wurtzite CdS [P63mc] by PBE (remark: without LO-TO splitting) => top optical phonon 281 cm⁻¹ [experiment: CdS (F-43m): highest zone-centre phonon = 246 cm⁻¹ (film, 4.1 nm, 100 K, in situ resonant Raman)]
B3 zinc monoxide by PBE (remark: without LO-TO splitting) => top optical phonon 365 cm⁻¹ [experiment: ZnO (P63mc): highest zone-centre phonon = 551.7 cm⁻¹ (single crystal, 10 K, inelastic neutron scattering)]
anatase titanium(IV) oxide, (001) plane strained biaxially by +1.2% by PBE (remark: without LO-TO splitting) => top optical phonon 576 cm⁻¹ [experiment: unstrained TiO2 (anatase, I41/amd): highest zone-centre phonon = 639 cm⁻¹ (powder, Raman)]
Cd1 Se1 Te1 Zn1 [Pmm2] by Stillinger-Weber (force field) (remark: without LO-TO splitting) => top optical phonon 302 cm⁻¹
hcp metallic silver, (0001) plane strained biaxially by -1.2% by PET-OMAD-S (machine-learned potential) (remark: without LO-TO splitting) => top optical phonon 174 cm⁻¹
GeSSe, sheet, +1.5% biaxial strain in its plane by LDA (remark: without LO-TO splitting) => top optical phonon 369 cm⁻¹
Mo2 W1 [P3̄m1], -2.4% axial strain in the [0001] direction by PBEsol (remark: without LO-TO splitting) => top optical phonon 239 cm⁻¹
zinc-blende InAs [F-43m], +0.75% uniaxial strain along [111] by PET-OMat-S+D3(BJ) (machine-learned potential) (remark: without LO-TO splitting) => top optical phonon 208 cm⁻¹ [experiment: unstrained InAs (zinc blende, F-43m): highest zone-centre phonon = 217.3 cm⁻¹ (300 K, Raman)]
ordered GaSe₀.₅S₀.₅ [P6₃mc], (0001) plane strained biaxially by +1.5% by PBE+D3(BJ) (remark: without LO-TO splitting) => top optical phonon 325 cm⁻¹ [experiment: unstrained GaSe0.5S0.5 (alloy, layered hexagonal, P63/mmc): highest zone-centre phonon = 340 cm⁻¹ (Raman spectroscopy)]
I1 Mg1 Sc1 Se2 [P2/m] by PET-OMat-S+D3(BJ) (machine-learned potential) (remark: without LO-TO splitting) => top optical phonon 291 cm⁻¹
CuMg [Pm-3m], +2.25% shear strain between [001] and [110] by AM05 (remark: without LO-TO splitting) => top optical phonon 255 cm⁻¹
Bi1 Li1 O1 S1 [P4/nmm] by PBE+D3(BJ) (remark: without LO-TO splitting) => top optical phonon 498 cm⁻¹